Calculated properties

formula  symmetry  case  theory  remark  result  measured
CaSrZr2O6  P4/mmm  -  DFT (LDA)  -  formation enthalpy -3.68 eV atom⁻¹  -
potassium aluminum tetrafluoride (KAlF4)  I-4m2  -  PET-MAD-S 1.6 (machine-learned potential)  -  Voigt–Reuss–Hill shear modulus 11.14 GPa; Hill-averaged Young's modulus 29.32 GPa; second-order elastic constant C11 49.27 GPa; second-order elastic constant C12 25.66 GPa; second-order elastic constant C13 15.15 GPa; second-order elastic constant C33 35.85 GPa  -
Mo2S3Te  Pmn21  -  r2SCAN+rVV10  -  calculated energy band gap 0.31 eV  -
WMo3Te8  Imm2  +3% biaxial strain in the (010) plane, other dimensions held  rev-vdW-DF2  doubtful  elastic strain energy 20.61 meV per atom  -
M'-yttrium orthotantalate  P2/c  -  DFT-PBE  -  formation enthalpy -3.29 eV atom⁻¹  formation enthalpy = -2067 kJ/mol, or -3.571 eV/atom (M' monoclinic, powder, 298 K, oxide melt solution calorimetry with literature oxide enthalpies)
Sr2ZrSnO6  I4/m  -  DFT (LDA)  -  effective mass of electrons 0.51 m₀  -
In3GaP4  R3m  +3% uniaxial strain along [0001]  DFT (LDA)  -  calculated lowest direct band-gap energy E_dir 0.334 eV  In0.75Ga0.25P (P63mc): band gap = 1.6 eV (nanostructure, 10 K, photoluminescence assigned to band-to-band emission)
Mg2In2O5  P6_3/mmc  -  DFT-PBE  -  lowest zone-center optical phonon frequency (negative if imaginary) 37.97 1/cm; average high-frequency dielectric constant 4.062; directionally averaged long-wavelength refractive index 2.015  -
HgZnSTe  R3m  -  MACE-MPA-0 (machine-learned potential)  -  lowest zone-center optical phonon frequency (negative if imaginary) 34.91 1/cm  -
Ge3Si3N8  Imm2  +3% biaxial strain in the (001) plane  DFT (LDA)  -  maximum first-shell bond length around germanium 2.010 Å; relative change in the (001) interplanar spacing -2.285 %  -
Ga4Te2SeS  -  sheet, +2% uniaxial strain along a shortest lattice vector, other dimensions held  HSE06@PBE  -  calculated energy band gap 2.08 eV  -
tetragonal barium titanium oxide  -  +3.6% shear strain between [110] and [001]  rigid-ion Morse (force field)  doubtful  elastic strain energy 6.780 meV per atom; shearing stress (τ) 4.703 GPa  -